First-principles data

Rb2SeBr4 [I4/mmm, #139] (biaxially strained by -1% in the (110) plane) was studied in SevenNet-l3i5 (machine-learned potential), where its volume per atom equals 41 Å³/atom.

MoTe2 [P-6m2, #187] (biaxially strained by +1% in the (0001) plane) was studied in LDA, where its volume per atom equals 27 Å³/atom. Measurements on unstrained MoTe2 (P63/mmc) find a volume of 24.96 Å³/atom (diffraction).